Computed values

In the lab, SiO2 (P41212) shows a volume of 14.11 Å³/atom (10 K, diffraction). r²SCAN predicts that cristobalite silicon(IV) oxide (space group P41212) (remark: doubtful) has a volume per atom of 14 Å^3/atom.
In the lab, PtO (phase not stated) shows a band gap of 1.3 eV (anodic passive film on the metal). TPSS predicts that PtS-type platinous oxide (on the lattice of PdO) has a calculated band-gap energy of 0.0 eV.
r²SCAN gives Ni8Ge3Si (space group Imm2) a DOS within ~0.4 eV of E_F of 0.511 states/eV per atom.
HSEsol gives Mg3ZnO4 (space group C2/m) a calculated smallest valence-to-conduction band gap at the same k-point of 5.496 eV.
PW91 gives W2MoO9 (space group Cmmm) (+0.75% shear strain between [100] and [010]) a calculated band-gap energy of 0.2 eV.
In experiments on unstrained CoCl2 (R-3m), the volume is 21.09 Å³/atom (diffraction). vdW-DF-C09 predicts that CdCl2-type cobalt dichloride (-1.6% uniaxial strain along [11-20]) has a volume per atom of 18 Å^3/atom.
PBE+D3(BJ) predicts that 2H-tungsten(IV) selenide (at 1 GPa) has a frequency of the lowest Γ-point optical mode (negative values denote imaginary frequencies) of 29.27 cm-1 and a mean electronic dielectric constant ε_∞ of 13.37.
GGA-PBEsol predicts that Na4SSe (space group P4/mmm) (+2% biaxial strain in the (001) plane, other dimensions held) (remark: doubtful) has a reciprocal of the direction-averaged inverse hole effective mass of 0.825 m_e.
PET-OMAD-S (machine-learned potential) predicts that Al6SiGe (space group P-6m2) (+3% uniaxial strain along [1-100], other dimensions held) has an E(ε) − E(0) of 4.358 meV atom⁻¹ and a uniaxial stress (tension positive) of 2.687 GPa.
PET-OMAD-S (machine-learned potential) predicts that In2AlAsSb2 (space group Imm2) (at 1.5 GPa) has a volume per atom of 29 Å^3/atom.
PBEsol0 predicts that Hg2STe (space group P-4m2) (+1.5% uniaxial strain along [001], other dimensions held) has a calculated smallest valence-to-conduction band gap at the same k-point of 0.571 eV.
r2SCAN+rVV10 gives hexagonal tricobalt nitride a DOS within ~0.2 eV of E_F of 0.947 states/eV per atom, a near-E_F spin polarization of -73.68 % and a largest local spin magnetic moment μ_spin of 1.327 Bohr magnetons.